Formula, Symmetry, System, Functional, Remark, Result, observed
MoY2Ba3O9, P-3m1, "neutral missing Ba atom (V_Ba) (site 1 of 2), 30-atom simulation cell", vdW-DF-cx, -, theoretical widest gap near the Fermi level 1.605 eV; theoretical gap between filled and empty levels 0.000 eV, -
BaMg2P2O8, R-3, "As substituting for P, 12.5% As", HISS+SOC, -, theoretical widest gap near the Fermi level 8.226 eV; theoretical gap between filled and empty levels 8.226 eV, -
In7Te10, R32, -, PBE0, -, theoretical widest gap near the Fermi level 2.440 eV; theoretical gap between filled and empty levels 2.440 eV, -
NaHSe, Ama2, "P substituting for Se, 1 in 16", M08-SO, -, theoretical widest gap near the Fermi level 4.113 eV; theoretical gap between filled and empty levels 4.113 eV; net spin moment of the cell 1 μB; largest spin moment on one atom 0.350 μB, -
GaSc6YN8, Pmm2, -, r²SCAN, -, theoretical widest gap near the Fermi level 0.564 eV; theoretical gap between filled and empty levels 0.564 eV, -
4H-tin(IV) sulfide, P63mc, "As-for-Sn substitution (As_Sn), sublattice concentration 1/8", PBE0, doubtful, theoretical widest gap near the Fermi level 0.507 eV; net spin moment of the cell 0.500 μB; largest spin moment on one atom 0.057 μB, "undoped SnS2 (4-layer polytype, P63mc): band gap 2.22 eV (optical absorption)"
Ag2MgGeS4, Pmn21, "Pb-for-Ag substitution (Pb_Ag), 6.25% Pb doping", HSE, doubtful: the cell may not be fully relaxed, theoretical widest gap near the Fermi level 2.133 eV, -
Zn2Cd5Se3Te4, R3m, -, HSE, -, theoretical widest gap near the Fermi level 1.036 eV; theoretical gap between filled and empty levels 1.036 eV, -
Cd5HgS4Se2, P3m1, "Bi substituting for Hg, 1 in 4", HSE, -, theoretical widest gap near the Fermi level 1.542 eV; theoretical gap between filled and empty levels 0.000 eV, -
Ni3Mg5O8, R-3m, "neutral missing Mg atom (V_Mg) (site 1 of 3), 32-atom simulation cell", DD-r2SCANH, -, theoretical widest gap near the Fermi level 1.818 eV; theoretical gap between filled and empty levels 0.000 eV; net spin moment of the cell 10 μB; largest spin moment on one atom 1.732 μB, -
SnHf2Pb3O9, P3m1, "Au-for-Pb substitution (Au_Pb) (site 3 of 3), sublattice concentration 1/9", r2SCAN+rVV10, -, theoretical widest gap near the Fermi level 2.125 eV; theoretical gap between filled and empty levels 1.015 eV, -
MgCa3O4, Cmmm, "Se-for-O substitution (Se_O) (next to 5 Ca and 1 Mg), sublattice concentration 1/16", B3PW91, -, theoretical widest gap near the Fermi level 4.980 eV; theoretical gap between filled and empty levels 4.980 eV, -
Zn3MgS3Te, Pm, -, r²SCAN, -, theoretical widest gap near the Fermi level 1.711 eV; theoretical gap between filled and empty levels 1.711 eV, -
Ti2HgBr4, C2/m, -, TPSSh, doubtful, theoretical widest gap near the Fermi level 0.702 eV; theoretical gap between filled and empty levels 0.702 eV, -
Cu2SiS3, Fdd2, "Te-for-S substitution (Te_S) (site 3 of 3), sublattice concentration 1/12", r2SCAN+D3(BJ)-ATM, -, theoretical widest gap near the Fermi level 1.322 eV; theoretical gap between filled and empty levels 1.322 eV, undoped Cu2SiS3 (Cc): band gap 2.56 eV (powder)
Y4OsBr4, C2/c, -, B3LYP, -, theoretical widest gap near the Fermi level 1.784 eV; theoretical gap between filled and empty levels 1.784 eV, -
ZnYCsTe3, Cmcm, "Ga-for-Zn substitution (Ga_Zn), sublattice concentration 1/6", mBEEF, "doubtful: a missing or small moment may come from starting with too little spin, or none", theoretical widest gap near the Fermi level 1.341 eV; theoretical gap between filled and empty levels 0.000 eV, -
VInBaF6, P3m1, "neutral interstitial He atom (He_i), 27-atom simulation cell", r2SCAN0, -, theoretical widest gap near the Fermi level 4.109 eV; theoretical gap between filled and empty levels 4.109 eV; net spin moment of the cell 6 μB; largest spin moment on one atom 1.866 μB, -
K2Mg2AsBi, P4mm, "Ca-for-Mg substitution (Ca_Mg), sublattice concentration 1/8", DD-r2SCANH, -, theoretical widest gap near the Fermi level 1.709 eV; theoretical gap between filled and empty levels 1.709 eV, -
AlIn3Sc4N8, Pmm2, "neutral Al-on-Sc antisite defect (Al_Sc) (site 1 of 3), 32-atom simulation cell", r²SCAN, -, theoretical widest gap near the Fermi level 0.940 eV; theoretical gap between filled and empty levels 0.940 eV, -
AuO, I41/a, "N-for-O substitution (N_O), sublattice concentration 1/16", HSE, -, theoretical widest gap near the Fermi level 1.290 eV; theoretical gap between filled and empty levels 1.290 eV; net spin moment of the cell 1 μB; largest spin moment on one atom 0.659 μB, -
Pt2Sn2S5Se3, Pm, "neutral missing Se atom (V_Se) (site 2 of 3), 24-atom simulation cell", HSE06+D3(BJ), -, theoretical widest gap near the Fermi level 0.421 eV; theoretical gap between filled and empty levels 0.421 eV, -
Ga3In2ScN6, P3m1, -, HSE, -, theoretical widest gap near the Fermi level 1.679 eV; theoretical gap between filled and empty levels 1.679 eV, -
WSSe, -, "Sb-for-W substitution (Sb_W) (next to 4 S and 2 Se) in a sheet, 8.33% Sb doping", GFN1-xTB (tight binding), doubtful, theoretical widest gap near the Fermi level 0.567 eV, -
M-yttrium orthoniobate, -, "Ca-for-Nb substitution (Ca_Nb), sublattice concentration 1/8", optPBE-vdW, -, theoretical widest gap near the Fermi level 3.139 eV; theoretical gap between filled and empty levels 0.000 eV, "undoped YNbO4 (C2/c): band gap 4.1 eV (powder, absorption edge and luminescence excitation)"
MoSrF6, P312, "neutral interstitial Li atom (Li_i), 24-atom simulation cell", r2SCAN+D3(BJ)-ATM, -, theoretical widest gap near the Fermi level 3.958 eV; theoretical gap between filled and empty levels 0.000 eV, -
tribarium silicate, I4/mcm, -, HSEsol, -, theoretical widest gap near the Fermi level 4.893 eV; theoretical gap between filled and empty levels 4.893 eV, -
2H-SiC, P63mc, "Au substituting for Si, 1 in 36", GGA-PBEsol, "doubtful: the moment doesn't fit the electron count, so bands are partly filled on this k-mesh", theoretical widest gap near the Fermi level 1.242 eV; theoretical gap between filled and empty levels 0.000 eV, undoped SiC (P63mc): band gap 3.33 eV (optical)
Ta2ZnN4, I41/amd, -, HISS, -, theoretical widest gap near the Fermi level 1.636 eV; theoretical gap between filled and empty levels 1.636 eV, -
ZrHfS2Te2, -, "neutral missing Hf atom (V_Hf) in a sheet, 36-atom simulation cell", GGA-PBEsol, -, theoretical widest gap near the Fermi level 0.243 eV; theoretical gap between filled and empty levels 0.000 eV, -
B1 cadmium(II) sulfide, -, "vanadium-for-Cd substitution, 6.25% V doping", HSE, doubtful, theoretical widest gap near the Fermi level 0.780 eV, undoped CdS (P63mc): band gap 2.4 eV (bulk)
corundum-type indium sesquioxide, R-3c, -, MS1, -, theoretical widest gap near the Fermi level 1.560 eV; theoretical gap between filled and empty levels 1.560 eV, optical gap 3.7 eV (corundum (α))